Calculations on a S$_{\mathrm{Se}}^{×}$ center in a sheet of Sn$_{3}$S$_{4}$Se$_{2}$ (36-atom supercell) with LDA (remark: doubtful) yield an E$_{vac}$ − E$_{CBM}$ of 5.4 eV.
Calculations on a sheet of WMo2Se4Te2 with HSE12 (remark: doubtful) yield an E$_{vac}$ − E$_{CBM}$ of 3.8 eV.
With PBEsol, we obtain for ordered Ge$_{0.5}$Si$_{0.5}$O$_{2}$(001) surface (P2$_{1}$/c, no. 14) (t$_{film}$ = 4.7 Å) an E$_{vac}$ − E$_{CBM}$ of 4.2 eV.
With TASK, we obtain for CaAuSb(11$\bar{2}$0) surface (P6$_{3}$mc, no. 186) (t$_{film}$ = 4.6 Å) an E$_{vac}$ − E$_{CBM}$ of 2.5 eV.
With HSE06, we obtain for the (11-20) surface of CaBi2O6 (P-31m) (8.3 Å film) an E$_{vac}$ − E$_{CBM}$ of 5.9 eV.
With PBEsol, we obtain for Ba$_{2}$Y$_{2}$Ge$_{2}$O(100) surface (I4/mmm, no. 139) (t$_{film}$ = 4.6 Å) an E$_{vac}$ − E$_{CBM}$ of 2.1 eV.
Calculations on an ultrathin sheet of As$_{2}$O$_{3}$ with r2SCAN+D3(BJ) yield an E$_{vac}$ − E$_{CBM}$ of 2.1 eV.
With LDA, we obtain for Pb$_{3}$SnS$_{2}$Se$_{2}$(110) surface (P4/mmm, no. 123) (t$_{film}$ = 8.9 Å) an E$_{vac}$ − E$_{CBM}$ of 3.9 eV.
With r2SCAN, we obtain for KMnF$_{4}$(010) surface (P2$_{1}$/c, no. 14) (t$_{film}$ = 7.7 Å) an E$_{vac}$ − E$_{CBM}$ of 4.0 eV.
Calculations on a sheet of ScBr3 with r2SCAN+D3(BJ)-ATM yield an E$_{vac}$ − E$_{CBM}$ of 4.1 eV.
Calculations on AlP(001) surface (P4$_{2}$/mnm, no. 136) (t$_{film}$ = 3.9 Å) with WC yield an E$_{vac}$ − E$_{CBM}$ of 3.7 eV.
With LDA, we obtain for Rb$_{2}$Cu$_{2}$ZrS$_{4}$(010) surface (C2/m, no. 12) (t$_{film}$ = 7.6 Å) an E$_{vac}$ − E$_{CBM}$ of 3.0 eV.
Calculations on a sheet of InGaTe2 with HSE06 yield an E$_{vac}$ − E$_{CBM}$ of 3.7 eV.
Calculations on Ga$_{5}$NPAs$_{3}$(010) surface (Cm, no. 8) (t$_{film}$ = 5.7 Å) with HSE06 yield an E$_{vac}$ − E$_{CBM}$ of 4.4 eV.
Calculations on Li$_{3}$ClI$_{2}$(100) surface (Imm2, no. 44) (t$_{film}$ = 8.6 Å) with r2SCAN yield an E$_{vac}$ − E$_{CBM}$ of 1.6 eV.
With LDA, we obtain for an ultrathin sheet of Ge$_{2}$PtSe$_{2}$Te$_{2}$ an E$_{vac}$ − E$_{CBM}$ of 5.0 eV.
With r2SCAN, we obtain for the (010) surface of GaAl4P4As (Cm) (7.8 Å film) an E$_{vac}$ − E$_{CBM}$ of 4.2 eV.
Calculations on MgSiPAs(010) surface (Cc, no. 9) (t$_{film}$ = 4.1 Å) with SCAN yield an E$_{vac}$ − E$_{CBM}$ of 4.2 eV.
With HSE06, we obtain for the (100) surface of In2GaAl2Sb5 (I-4m2) (4.5 Å film) an E$_{vac}$ − E$_{CBM}$ of 3.7 eV.
With PBEsol, we obtain for Cd$_{3}$Zn$_{2}$SSe$_{4}$(11$\bar{2}$0) surface (R3m, no. 160) (t$_{film}$ = 8.3 Å) an E$_{vac}$ − E$_{CBM}$ of 4.2 eV.
In the lab, GeS (Pnma) shows an electron affinity of 4.11 eV (photoemission ionisation energy minus band gap). With EV93, we obtain for an ultrathin sheet of GeS (P3m1, no. 156) (thickness 1 layer) (remark: doubtful) an E$_{vac}$ − E$_{CBM}$ of 3.5 eV.
Calculations on BeSiSb$_{2}$(110) surface (I$\bar{4}$2d, no. 122) (t$_{film}$ = 12.3 Å) with LDA yield an E$_{vac}$ − E$_{CBM}$ of 4.8 eV.
Calculations on a sheet of MgSn4ZnO6 (Cm) (1 layer) with r2SCAN (remark: doubtful) yield an E$_{vac}$ − E$_{CBM}$ of 2.6 eV.
Calculations on a (001) film of IrBiO4 (about 7 Å thick (on the ordered crystal's own axes), with P for the outermost Bi) with PBEsol yield an E$_{vac}$ − E$_{CBM}$ of 6.9 eV.
With WC, we obtain for a (110)-oriented slab of La$_{3}$CuO$_{6}$ (thickness t ≈ 10 Å (ordered-cell indices), Se substitution at the outermost O sites) an E$_{vac}$ − E$_{CBM}$ of 5.1 eV.
With r2SCAN, we obtain for KNa$_{2}$P(010) surface (Pmmn, no. 59) (t$_{film}$ = 6.4 Å) an E$_{vac}$ − E$_{CBM}$ of 2.0 eV.
With HSE12, we obtain for a (010)-oriented slab of LuYO$_{4}$ (thickness t ≈ 7 Å (ordered-cell indices), La substitution at the outermost Lu sites) an E$_{vac}$ − E$_{CBM}$ of 0.8 eV.
With PBEsol, we obtain for ordered ZnS$_{0.25}$Se$_{0.75}$(010) surface (Cm, no. 8) (t$_{film}$ = 5.9 Å) an E$_{vac}$ − E$_{CBM}$ of 3.7 eV.
Calculations on RaO(11$\bar{2}$0) surface (P6$_{3}$/mmc, no. 194) (t$_{film}$ = 15.5 Å) with r2SCAN+SOC yield an E$_{vac}$ − E$_{CBM}$ of 0.8 eV.
With HSE06, we obtain for YScCSe(11$\bar{2}$0) surface (P6$_{3}$mc, no. 186) (t$_{film}$ = 3.6 Å) (remark: doubtful: this k-mesh is coarse for a metal) an E$_{vac}$ − E$_{CBM}$ of 2.2 eV.
Calculations on TlMnCl$_{3}$(001) surface (Pnma, no. 62) (t$_{film}$ = 21.7 Å) with HSE12s yield an E$_{vac}$ − E$_{CBM}$ of 3.3 eV.
With rVV10, we obtain for an ultrathin sheet of Zr$_{2}$Sn$_{2}$S$_{7}$Se (Pm, no. 6) (thickness of 2 layers) (remark: doubtful) an E$_{vac}$ − E$_{CBM}$ of 6.3 eV.